First-principles data

WC run on Y2Ir2Co intermetallic (#71) finished: N(E) within ~0.2 eV of E_F = 1.076 states/eV per atom, spin polarization P close to the Fermi level = -42.07 %, largest on-site spin moment = 1.133 Bohr magnetons
rVV10 run on C6H8N2O2 (#14), P = 8 GPa finished: lowest Γ-point phonon frequency excluding acoustic modes (imaginary reported as negative) = 82.89 cm⁻¹
r2SCAN meta-GGA run on Rh5Al3 (Cmmm) finished: cell length a = 6.378 angstrom, lattice constant b = 8.293 angstrom, c-axis lattice parameter = 4.093 angstrom, mass density = 9.135 g/cm3, mean NN distance = 2.563 angstrom, minimum first-shell distance around Al = 2.500 angstrom
DFT (PBEsol) run on rhombohedral MnLa2CoO6 finished: volume = 11.3 Å³/atom
vdW-DF2 run on Fe3PtO (Pm-3m), spins 120° order finished: N(E) within ~0.2 eV of E_F = 1.480 states/eV per atom, largest on-site spin moment = 2.559 Bohr magnetons, ΔE vs. the FM-start solution = 203.7 meV per Fe atom
HSE06 hybrid DFT run on As2TeO6 (#41) finished: calculated minimum direct band gap = 1.945 eV, median photon energy of the optical transitions = 8.962 eV
HSE06 hybrid DFT run on Y4PtGa3 intermetallic (#44), P = 1 GPa finished: N(E) within ~0.2 eV of E_F = 0.448 states/eV per atom
DFT (PBEsol) run on TiCo4Ge6 (titanium cobalt germanide) (#121) (remark: doubtful: the average over energy may be far from the value at the Fermi level itself, and can even change the other way) finished: N(E) within ~0.4 eV of E_F = 0.609 states/eV per atom
MACE-MPA-0 (machine-learned potential) run on TaCoRuAl5 intermetallic (#25) (remark: doubtful: it relaxed to a cell whose proportions differ from the given one's by over 8%) finished: shear modulus (VRH average) = 36.39 GPa, Hill-averaged Young's modulus = 101.5 GPa, polycrystalline Poisson's ratio ν (Hill average) = 0.395, polycrystalline longitudinal elastic wave velocity v_l = 5.531 km/s, transverse acoustic velocity v_T in polycrystalline form = 2.302 km/s, Debye temperature from elastic constants = 318.8 K
r2SCAN meta-GGA run on Ca2Pb2Sb2Se (#139) finished: hole effective mass (harmonic mean over directions) = 0.174 m_0
r2SCAN meta-GGA run on YSc4N5 (yttrium scandium nitride) (#166), +1% uniaxial strain parallel to [1-100] finished: cell length a = 3.268 angstrom, c-axis lattice parameter = 39.69 angstrom, mass density = 4.624 g/cm3, mean NN distance = 2.285 angstrom, minimum first-shell distance around Sc = 2.275 angstrom, longest Sc–neighbour distance in the first coordination sphere = 2.296 angstrom
r2SCAN meta-GGA run on Zr3Bi2As (zirconium bismuth arsenide) (#63), using the Zr3Bi2Sb cell parameters finished: Debye temperature from elastic constants = 275.6 K
optB88-vdW run on CoNiV4Se8 (P-1), at 5 GPa finished: N(E) within ~0.4 eV of E_F = 0.742 states/eV per atom
DFT (PBEsol) run on Co3GaGe2 (cobalt gallium germanide) (#191) finished: elastic constant C13 = 98.25 GPa, elastic constant C33 = 335.4 GPa, elastic constant C44 = 93.09 GPa, largest on-site spin moment = 0.216 Bohr magnetons, polycrystalline Poisson's ratio ν (Hill average) = 0.273, polycrystalline longitudinal elastic wave velocity v_l = 6.078 km/s
DFT (PBEsol) run on ZrMn6Ge6 (zirconium manganese germanide) (#191), 120° magnetically ordered state finished: N(E) within ~0.4 eV of E_F = 1.036 states/eV per atom, largest on-site spin moment = 1.554 Bohr magnetons, ΔE vs. the calculation with initially parallel spins = 165.4 meV per Mn atom; vs experimental value: ZrMn6Ge6 (P6/mmm): ordered moment = 2.15 μB (for Mn, 2 K, neutron powder diffraction)
r2SCAN meta-GGA run on Au2In2Sb (gold indium antimonide) (#164), biaxially strained by -2% in the (0001) plane (remark: doubtful) finished: N(E) within ~0.2 eV of E_F = 0.349 states/eV per atom